Computed values

crystal, space group, case, measured, theory, remark, result
ordered PbS0.75Se0.25, R3m, -, -, DFT-PBEsol, -, static ε_r 20
Li2 Lu3 Na1 S6, C2/m, -, -, DFT-PBEsol, -, bulk modulus B_0 53 GPa
CsRbPtH2, R3m, -, -, DFT-r2SCAN, -, lowest ω_opt(Γ) (< 0 if imaginary) 51.36 cm⁻¹; mean clamped-ion dielectric constant 3.172; isotropically averaged refractive index n(λ → ∞) 1.781; birefringence Δn (n_e − n_o) -0.089
Mo1 Re1 S3 Te1, P3m1, -, -, rVV10, without LO-TO splitting, ω_max(Γ) 429 cm⁻¹
Zr5W, C2/m, -, -, DFT (LDA), -, D(E) averaged from about 0.2 eV below to about 0.2 eV above E_F 1.364 states/eV per atom
Ca2 O10 Si1 Sn1 Ti2, C2, -, -, DFT-PBEsol, without LO-TO splitting, ω_max(Γ) 910 cm⁻¹
O4 Sb1 V1, C2, -, -, PBEsol+U, -, calculated E_g 2.5 eV
As1 In3 P1 Sb1, Imm2, -, -, PET-MAD-S 1.6 (machine-learned potential), -, average volume per atom 30 A^3/atom
WMoPt4, P4/mmm, +1.6% uniaxial strain along [001], -, EAM (force field), -, average volume per atom 16 A^3/atom
Ba1 Pt1 Sr1, I4mm, -, -, DFT-r2SCAN, -, ΔH_f -0.6 eV atom⁻¹
A-type yttrium oxide, -, -, Y2O3 (Ia-3): volume = 14.87 Å³/atom (diffraction), optB88-vdW, -, average volume per atom 14 A^3/atom
Mo3 Nb2, R-3m, -, "Nb0.4Mo0.6 (alloy, bcc, Im-3m): Debye temperature = 429 K (calorimetric)", PET-OMat-S (machine-learned potential), -, stiffness matrix element C44 95.18 GPa; ν_H 0.343; polycrystalline longitudinal sound velocity 5.862 km s⁻¹; transverse elastic wave velocity in the polycrystal 2.864 km s⁻¹; Debye temperature derived from elastic moduli 374.8 K
ordered Zn0.25Cd0.75Te, I-42m, -, -, HISS+SOC, -, calculated E_g 1.7 eV
Mg2PN3, Cmc21, +2% biaxial strain in the (100) plane, -, DFT-HSE06, -, calculated min. direct gap 5.754 eV
Ni3PdAg, C2/c, -, -, SevenNet-l3i5 (machine-learned potential), -, ΔH_f 0.1 eV atom⁻¹
Au1 La1 Sb2, P4/nmm, same cell size and shape as LaCoSb2, "unstrained Au1 La1 Sb2 (P4/nmm): band gap = 0 eV (a metal, no gap)", r²SCAN+rVV10, -, calculated E_g 0.0 eV
Ni2 Ta1 W3, Fmm2, -, -, PBEsol+DMFT, -, largest screened d-shell local moment in the paramagnetic phase 0.077 μB; maximum equal-time d-shell moment 1.094 μB; quasi-particle mass in units of the bare band mass 1.092
As1 Li1 Na2 Se4, I-4, -, -, AM05, -, effective mass of electrons 0.87 mₑ
Ag1 F5 K1 O1 Rb1 Ti1, Imm2, -, -, optB86b-vdW, -, calculated E_g 2.7 eV
B1 Be2 F2 Fr1 O3, R32, -, -, M06-SX, -, calculated E_g 7.5 eV
Al7 Cd1 La2, P4mm, -, -, DFT-r2SCAN, -, ΔH_f -0.4 eV atom⁻¹
Mo1 Zr5, C2/m, under biaxial strain of -1.2% in the (001) plane, -, DFT-r2SCAN, -, D(E) averaged from about 0.2 eV below to about 0.2 eV above E_F 1.209 states/eV per atom; strain energy 3.369 meV per atom; mean biaxial stress (tension positive) -2.080 GPa
As1 La1 Pt1, P-6m2, -, -, MACE-MPA-0 (machine-learned potential), -, lowest ω_opt(Γ) (< 0 if imaginary) 25.67 cm⁻¹
C1 N2 Ta2 V1, Ama2, -, -, PBEsol+DMFT, -, largest screened d-shell local moment in the paramagnetic phase 0.130 μB; maximum equal-time d-shell moment 1.707 μB; quasi-particle mass in units of the bare band mass 1.122